Simulation summary

Q: What does DFT-PBEsol give for TiNi3Zn2 (P4/mmm, no. 123) (remark: without LO-TO splitting)?
A: The highest phonon wavenumber at q = 0 (without LO–TO splitting) is 263 1/cm.

Task: estimate the HISS result for H (I4/mmm, no. 139).
Answer: calculated lowest direct band-gap energy E_dir 12.09 eV
Experimentally, H2 (P63/mmc) has a band gap of 14.5 eV (vacuum-ultraviolet absorption).